Simulation summary

formula; space group; system; theory; result; experimental value
Hf₂CN; R3̄m; -; PBE; "lattice constant a 3.248 Å; lattice constant c 15.92 Å; density 13.11 g/cm³; mean distance to the nearest neighbour 2.291 Å"; -
CrNbN2; P4/mmm; -0.8% uniaxial strain along [001]; PBEsol; "lattice constant a 3.030 Å; lattice constant c 4.185 Å; density 7.471 g/cm³; mean distance to the nearest neighbour 2.093 Å; shortest distance from N to its first shell of neighbours 2.093 Å; longest distance from N to its first shell of neighbours 2.143 Å"; -
MnRu2Al; I4/mmm; -1% biaxial strain in the (001) plane; PBEsol; "lattice constant a 4.134 Å; lattice constant c 5.947 Å; density 9.282 g/cm³; mean distance to the nearest neighbour 2.546 Å; shortest distance from Al to its first shell of neighbours 2.546 Å; longest distance from Al to its first shell of neighbours 2.546 Å"; -
Cs₂VP₂; Ibam; -; PBE; "lattice constant a 7.887 Å; lattice constant b 14.26 Å; lattice constant c 6.190 Å"; -
ZrSi₂ (zirconium disilicide); Fddd; (001)-plane biaxial strain: +3%; PBEsol; "lattice constant a 5.215 Å; lattice constant b 8.846 Å; lattice constant c 8.850 Å; density 4.796 g/cm³; mean distance to the nearest neighbour 2.649 Å; shortest distance from Zr to its first shell of neighbours 2.702 Å"; unstrained ZrSi2 (phase not stated): density = 4.88 g/cm³ (orthorhombic)
ordered Hf₀.₂₅Zr₀.₇₅Se₂; P4̄m2; -; LDA; "lattice constant a 4.548 Å; lattice constant c 13.13 Å; density 6.626 g/cm³; mean distance to the nearest neighbour 2.648 Å; shortest distance from Hf to its first shell of neighbours 2.640 Å; longest distance from Hf to its first shell of neighbours 2.975 Å"; -
RhCo₃; Cmmm; -; PBE; "lattice constant a 5.140 Å; lattice constant b 7.170 Å; lattice constant c 2.585 Å; density 9.750 g/cm³; mean distance to the nearest neighbour 2.556 Å; shortest distance from Co to its first shell of neighbours 2.556 Å"; -
CdPO₃; R3; uniaxial [0001] strain of +2.4%; PBEsol; "lattice constant a 5.561 Å; lattice constant c 18.86 Å; density 3.775 g/cm³; mean distance to the nearest neighbour 1.693 Å; shortest distance from O to its first shell of neighbours 1.494 Å; longest distance from O to its first shell of neighbours 1.620 Å"; -
1T-HfS2; P-3m1; +1% biaxial strain in the (0001) plane; PBE+D3(BJ); "lattice constant a 3.641 Å; lattice constant c 5.723 Å; density 6.131 g/cm³; mean distance to the nearest neighbour 2.549 Å; shortest distance from Hf to its first shell of neighbours 2.549 Å; longest distance from Hf to its first shell of neighbours 2.549 Å"; "unstrained HfS2 (1T, P-3m1): a = 3.63, c = 5.854 Å; unstrained HfS2 (P-3m1): density = 6.03 g/cm³"
ordered AlP₀.₈₇₅As₀.₁₂₅; Cm; (010)-plane biaxial strain: +1%; PBEsol; "lattice constant a 13.48 Å; lattice constant b 3.849 Å; lattice constant c 13.54 Å; density 2.434 g/cm³; mean distance to the nearest neighbour 2.329 Å; shortest distance from Al to its first shell of neighbours 2.389 Å"; -
K₂HgO₂; I4/mmm; uniaxial [110] strain of -0.5%; PBEsol; "lattice constant a 3.883 Å; lattice constant c 13.96 Å; density 4.903 g/cm³; mean distance to the nearest neighbour 2.241 Å; shortest distance from O to its first shell of neighbours 1.981 Å; longest distance from O to its first shell of neighbours 1.981 Å"; unstrained K2HgO2 (I4/mmm): a = 3.92, c = 13.974 Å (diffraction)
ordered ZnS₀.₅Se₀.₅; Pmn2₁; -; r2SCAN; "lattice constant a 3.901 Å; lattice constant b 6.765 Å; lattice constant c 6.403 Å; density 4.753 g/cm³; mean distance to the nearest neighbour 2.362 Å; shortest distance from Zn to its first shell of neighbours 2.332 Å"; -
monoclinic Ni₄B₃; -; (001)-plane biaxial strain: +1%; LDA; "lattice constant a 6.324 Å; lattice constant b 4.836 Å; lattice constant c 7.643 Å; density 7.765 g/cm³; mean distance to the nearest neighbour 1.955 Å; shortest distance from Ni to its first shell of neighbours 2.013 Å"; "Ni4B3 (C2/c): a = 6.428, b = 4.88, c = 7.819 Å (crystal structure refinement, on the paper's own axes); unstrained Ni4B3 (monoclinic, C2/c): density = 7.43 g/cm³ (theoretical density from lattice)"
IrAgCd₄Al₂; R3m; -; PBEsol; "lattice constant a 4.368 Å; lattice constant c 28.05 Å; density 8.638 g/cm³; mean distance to the nearest neighbour 2.694 Å; shortest distance from Ag to its first shell of neighbours 2.819 Å; longest distance from Ag to its first shell of neighbours 2.948 Å"; -
beta-indium(II) selenide; -; -; PBE+D3(BJ); "lattice constant a 4.033 Å; lattice constant c 16.78 Å; density 5.447 g/cm³; mean distance to the nearest neighbour 2.661 Å"; a = 4, c = 16.62 Å (β, exfoliated flakes, X-ray diffraction), density = 5.55 g/cm³ (hexagonal)
LaLuO₃ (lanthanum lutetium oxide); C2/m; -; r2SCAN; "lattice constant a 13.43 Å; lattice constant b 3.823 Å; lattice constant c 6.461 Å; density 8.161 g/cm³; mean distance to the nearest neighbour 2.265 Å; β of the conventional cell 117.4 °"; -
Sn₂Si₂Ge₃C; Cm; (100)-plane biaxial strain: -1.5%; PBE; "lattice constant a 14.85 Å; lattice constant b 3.822 Å; lattice constant c 6.846 Å; density 5.035 g/cm³; mean distance to the nearest neighbour 2.280 Å; shortest distance from C to its first shell of neighbours 2.056 Å"; -
Cd3SeTe2; P3m1; at 4.5 GPa; LDA; "lattice constant a 4.341 Å; lattice constant c 10.61 Å; density 6.442 g/cm³; mean distance to the nearest neighbour 2.629 Å; shortest distance from Te to its first shell of neighbours 2.691 Å; longest distance from Te to its first shell of neighbours 2.717 Å"; -
InS (indium(II) sulfide); I4/mcm; uniaxial [110] strain of +1.5%; r2SCAN; "lattice constant a 7.910 Å; lattice constant c 6.600 Å; density 4.726 g/cm³; mean distance to the nearest neighbour 2.696 Å; shortest distance from S to its first shell of neighbours 2.493 Å; longest distance from S to its first shell of neighbours 2.496 Å"; unstrained InS (orthorhombic, Pnnm): density = 5.2 g/cm³ (298 K)
Mn₅Tl₃O₁₄; P31m; -; PBE+U; "lattice constant a 8.655 Å; lattice constant c 5.179 Å"; -
ordered Zn₀.₂₅Cd₀.₇₅Te; P4̄3m; -; PBEsol; "lattice constant a 6.385 Å; density 5.824 g/cm³; mean distance to the nearest neighbour 2.708 Å"; -
Hf3NbTi2C6; C2/m; -0.5% biaxial strain in the (001) plane; PBE; "lattice constant a 16.57 Å; lattice constant b 3.183 Å; lattice constant c 5.543 Å; density 9.609 g/cm³; mean distance to the nearest neighbour 2.233 Å; shortest distance from Ti to its first shell of neighbours 2.199 Å"; -
ordered Sn₀.₅Ge₀.₅O₂; P2₁/c; -; PBEsol; "lattice constant a 5.474 Å; lattice constant b 4.636 Å; lattice constant c 5.487 Å; density 6.572 g/cm³; mean distance to the nearest neighbour 1.919 Å; β of the conventional cell 112.1 °"; -
SnGeO₃; C2/m; (001)-plane biaxial strain: +1.5%; r2SCAN+D3(BJ); "lattice constant a 14.24 Å; lattice constant b 3.017 Å; lattice constant c 7.567 Å; density 5.746 g/cm³; mean distance to the nearest neighbour 1.928 Å; shortest distance from Sn to its first shell of neighbours 2.102 Å"; -
ordered In₀.₅Ga₀.₅P₀.₆₂₅As₀.₃₇₅; Cm; uniaxial [010] strain of -0.8%; PBE; "lattice constant a 14.33 Å; lattice constant b 8.147 Å; lattice constant c 7.162 Å; density 4.729 g/cm³; mean distance to the nearest neighbour 2.466 Å; shortest distance from As to its first shell of neighbours 2.472 Å"; -
CsTlTiF₆; P3m1; -; PBEsol; "lattice constant a 6.021 Å; lattice constant c 5.090 Å; density 5.187 g/cm³; mean distance to the nearest neighbour 2.113 Å"; -
MnGe4Se2Te3; I4mm; +2% uniaxial strain along [001]; PBE; "lattice constant a 4.123 Å; lattice constant c 30.02 Å; density 5.767 g/cm³; mean distance to the nearest neighbour 2.778 Å; shortest distance from Ge to its first shell of neighbours 2.607 Å; longest distance from Ge to its first shell of neighbours 3.475 Å"; -
GeSi₃C₃Sn; P3m1; -; r2SCAN; "lattice constant a 3.383 Å; lattice constant c 11.38 Å; density 4.590 g/cm³; mean distance to the nearest neighbour 1.992 Å; shortest distance from C to its first shell of neighbours 1.856 Å; longest distance from C to its first shell of neighbours 2.226 Å"; -
L10 NiFe; P4/mmm; -; PBEsol; "lattice constant a 2.467 Å; lattice constant c 3.534 Å; density 8.844 g/cm³; mean distance to the nearest neighbour 2.467 Å; shortest distance from Fe to its first shell of neighbours 2.467 Å; longest distance from Fe to its first shell of neighbours 2.483 Å"; "a = 2.533, c = 3.582 Å (diffraction); NiFe (tetrataenite, P4/mmm): density = 8.28 g/cm³"
GdYGe₂; Amm2; (100)-plane biaxial strain: -0.5%; PBEsol; "lattice constant a 3.932 Å; lattice constant b 4.252 Å; lattice constant c 10.61 Å; density 7.328 g/cm³; mean distance to the nearest neighbour 2.798 Å; shortest distance from Gd to its first shell of neighbours 2.939 Å"; -
Ba₂FeNbO₆ (barium ferroniobate); P4/mmm; (001)-plane biaxial strain: +2.4%; PBEsol; "lattice constant a 4.090 Å; lattice constant c 8.074 Å; density 6.385 g/cm³; mean distance to the nearest neighbour 2.158 Å; shortest distance from O to its first shell of neighbours 1.943 Å; longest distance from O to its first shell of neighbours 2.094 Å"; -
Pt₂AuAg; P2/m; -; PBEsol; "lattice constant a 4.832 Å; lattice constant b 2.784 Å; lattice constant c 4.953 Å; density 18.34 g/cm³; mean distance to the nearest neighbour 2.784 Å; β of the conventional cell 109.2 °"; -